Computed values

Calculations on hafnium zirconate (space group Pc) with PBE (remark: doubtful: it includes the strain energy of another functional's geometry) yield a formation energy of -3.43 eV per atom.
With PBEsol, we obtain for the (11-20) facet of cesium dichloroiodate (space group R-3m) (6.0 Å slab) (remark: doubtful: it includes the strain energy of another functional's geometry) a surface energy σ of 0.05 J/m^2.
With r2SCAN, we obtain for fcc palladium a compression modulus of 187 GPa. Experiment gives it a bulk modulus of 180.8 GPa (298 K, isothermal).
Calculations on the (111) facet of β-lead difluoride (3.4 Å slab) with PBEsol yield a mean distance to the closest neighbouring atom of 2.537 Å, a film thickness (nucleus to nucleus) of 1.608 Å and a minimum interatomic distance of 2.537 Å.
With PBEsol, we obtain for the (001) facet of thorium dodecaboride (space group Fm-3m) (3.8 Å slab) a work function φ of 4.97 eV.
Calculations on intermetallic PtPdMg2 (space group C2/m) with PBE yield a mean atomic volume of 16.6 Å3/atom.
With PET-MAD-S 1.6 (machine-learned potential), we obtain for Al7 As4 Ga1 Sb4 (space group Cm) a formation energy of -0.39 eV per atom.
Calculations on the (11-20) surface of wurtzite InN (space group P63mc) (5.4 Å film) with PBEsol yield a conduction band minimum below the vacuum level of 4.91 eV. In experiments on InN (P63mc), the electron affinity is 5.8 eV.
With r2SCAN, we obtain for iridium sesquiselenide (space group Pbcn) a cell length a of 8.958 Å, a b of 6.351 Å and a lattice parameter c of 6.492 Å.
With LDA, we obtain for the (111) facet of cobalt metal (space group Fm-3m) (4.0 Å slab) a net spin moment of 1.63 μB per atom.
With PBEsol, we obtain for magnesium cadmium telluride (MgCdTe2) (space group P3m1) a mean atomic volume of 33.6 Å3/atom.
With PBEsol, we obtain for the (110) facet of zinc-blende cadmium monoxide (10.7 Å slab) a conduction band minimum below the vacuum level of 5.38 eV.
With PBEsol, we obtain for the (110) facet of intermetallic Mn2ZnAl (space group P4/mmm) (3.9 Å slab) a work function φ of 4.12 eV.
Calculations on the (110) facet of α-molybdenum monoboride (5.5 Å slab) with LDA yield a work function φ of 5.03 eV.
Calculations on cadmium mercury sulfide (CdHg2S3) (space group Cmc2_1) with r2SCAN yield a conduction-band effective mass of 0.06 m_0.
With PBEsol, we obtain for the (11-20) facet of gallium aluminum antimonide (Ga2Al3Sb5) (space group Cm) (4.3 Å slab) a surface energy σ of 0.51 J/m^2.
Calculations on N substituting for O in RbH2CdOI3 (space group Cc) (1 in 4) with PBEsol (remark: doubtful) yield a largest atomic spin magnetic moment of 0.513 Bohr magnetons.
With PBEsol, we obtain for Mo-site W in intermetallic HfZrMo4 (space group F-43m) (6.25% W doping) a cell length a of 7.513 Å, an avg. dopant–NN distance (6 neighbors) of 2.664 Å and a relative change in volume per atom of -0.020 %.
With r2SCAN, we obtain for a neutral missing O atom (site 1 of 4) in yttrium orthoniobate (space group P2_1) (calculated in a cell of 24 atoms) a calculated largest spacing between adjacent energy levels near the Fermi level of 2.960 eV and a calculated energy gap between occupied and unoccupied states of 0.259 eV. As measured, undoped YNbO4 (monoclinic fergusonite, C2/c) has a band gap of 4.55 eV (powder, UV-vis diffuse reflectance).
With PBE+D3(BJ), we obtain for an atomically thin sheet of S1 Se1 Sn1 (space group Pm) (1-layer) a calculated lowest direct band-gap energy E_dir of 0.901 eV.
Calculations on Cd3ZnSe2Te2 (space group Cmm2) with PBEsol yield a mean atomic volume of 29.4 Å3/atom.
With PET-MAD-S 1.6 (machine-learned potential), we obtain for Ga-site Hg (4-fold site) in gallium vanadium carbide (GaVC2) (space group P3m1) (1/8 substitution) a substitution energy of 2.89 eV.
Calculations on the (11-20) facet of silver chromium disulfide (space group R3m) (6.9 Å slab) with LDA yield a conduction band minimum below the vacuum level of 4.87 eV.
With r2SCAN, we obtain for the (010) facet of Al1 As1 In2 P2 (space group Cm) (4.1 Å slab) a valence band maximum below the vacuum level of 5.73 eV.
Calculations on the (111) facet of intermetallic VZn3 (space group Pm-3m) (8.7 Å slab) with AM05 yield a density of states within about 0.2 eV of the Fermi energy of 1.140 states/eV per atom.
Calculations on the (110) surface of zinc-blende GaP (space group F-43m) (3.9 Å film) with PBEsol yield a surface energy σ of 0.70 J/m^2. Experimentally, it has a surface energy of 1.5 J/m² (single crystal, (110) face, indentation bend fracture).
Calculations on the neutral N self-interstitial in chalcopyrite beryllium silicon nitride (calculated in a cell of 32 atoms) with r2SCAN yield a total spin magnetic moment of the cell of 1 Bohr magnetons.
With MACE-MPA-0 (machine-learned potential), we obtain for the (101) surface of NaInTe2 (space group I4/mcm) (5.4 Å film) a surface energy σ of 0.17 J/m^2.
Calculations on the (101) facet of calcium cadmium fluoride (CaCdF4) (space group P4/mmm) (9.5 Å slab) with PBE yield a conduction band minimum below the vacuum level of 3.85 eV.
Calculations on zinc cadmium oxide (Zn3CdO4) (space group Pm-3m) with PBE+D3(BJ) (remark: doubtful: it includes the strain energy of another functional's geometry) yield a formation energy of -1.16 eV per atom.
With PBEsol, we obtain for a neutral Si interstitial in Li15Si4 (space group I-43d) (38-atom cell, Li-rich) a defect formation enthalpy ΔHf of 1.16 eV.
Calculations on the (110) surface of LiH (space group Fm-3m) (9.8 Å film) with PBE yield a calculated lowest direct band-gap energy E_dir of 2.953 eV.